Computed values

## KBa2IrO6 (P21/c)
r2SCAN+rVV10 results
volume: 16.0 Å³/atom

## La4Sn3 (I-43d)
DFT (r2SCAN) results
volume: 34.1 Å³/atom

## AgNiO2 (C2/m)
DFT (r2SCAN) results
volume: 11.7 Å³/atom
observed: AgNiO2 (R-3m): volume 11.45 Å³/atom (diffraction)

## VFe7RuPd (P4mm)
DFT (r2SCAN) results
volume: 12.5 Å³/atom

## CsSc4GeN3 (Cmcm)
DFT (r2SCAN) results
volume: 18.3 Å³/atom

## Tl2SrO2 (R-3m)
rev-vdW-DF2 results
volume: 21.0 Å³/atom

## BaSc6Se9 (P-62m)
DFT (r2SCAN) results
volume: 26.7 Å³/atom

## CuGe6Te7 (R-3)
r2SCAN+rVV10 results
volume: 28.4 Å³/atom

## HgSe3 (C2)
r2SCAN+rVV10 results
volume: 26.4 Å³/atom

## Cd31TcTe24Se8 (Cmm2)
r2SCAN+rVV10 results
volume: 32.9 Å³/atom

## Rb4InHfZr2SbO12 (P3m1)
DFT (r2SCAN) results
volume: 14.4 Å³/atom

## ZrGeAs (P4/nmm)
DFT (r2SCAN) results
volume: 18.9 Å³/atom

## CsYSiS4 (P212121)
DFT (r2SCAN) results
volume: 27.3 Å³/atom

## Cd7Te6S (R3m)
DFT (r2SCAN) results
volume: 33.8 Å³/atom

## Hf3Ti3In2B (P-62m)
DFT (PBEsol) results
volume: 18.1 Å³/atom

## Ti4PbC3 (P63/mmc)
DFT (r2SCAN) results
volume: 12.8 Å³/atom

## Al2NbN4H2 (P63/mmc)
DFT (r2SCAN) results
volume: 9.9 Å³/atom

## Ba2Nb4O7 (P4/mmm)
DFT (r2SCAN) results
volume: 14.6 Å³/atom

## B2TeF6 (C2)
r2SCAN+rVV10 results
volume: 15.4 Å³/atom

## Ca2Si (P63/mmc)
HSE06+D3 results
volume: 29.9 Å³/atom

## BaPdSi (P213)
DFT (r2SCAN) results
volume: 25.1 Å³/atom

## C3H3N3S3 (P-1)
r2SCAN+rVV10 results
volume: 13.2 Å³/atom
observed: volume 13.54 Å³/atom (173 K, diffraction)

## PdAlF7 (P21/c)
r2SCAN+rVV10 results
volume: 11.2 Å³/atom

## SbS2 (P-1)
r2SCAN+rVV10 results
volume: 24.1 Å³/atom

## K2NaCu32Ag6 (P-3m1)
DFT (r2SCAN) results
volume: 16.7 Å³/atom

## K3Zr(SO4)3F (R3)
hybrid DFT (HSE06) results
volume: 15.1 Å³/atom

## ZnBe(CN2)2 (I-42d)
DFT (r2SCAN) results
volume: 11.1 Å³/atom

## HfTiV2Si2 (Pmma)
DFT (r2SCAN) results
volume: 15.1 Å³/atom

## Ag4MnRu3(SO4)8 (C2/m)
DFT (r2SCAN) results
volume: 12.8 Å³/atom

## Ga2S3 (C2221)
DFT (r2SCAN) results
volume: 21.5 Å³/atom
observed: Ga2S3 (Cc): volume 21.34 Å³/atom (294 K, diffraction)

## ErMo15C8 (P1)
DFT (r2SCAN) results
volume: 12.7 Å³/atom

## ZnBeSe2 (Pmc21)
r2SCAN+rVV10 results
volume: 19.6 Å³/atom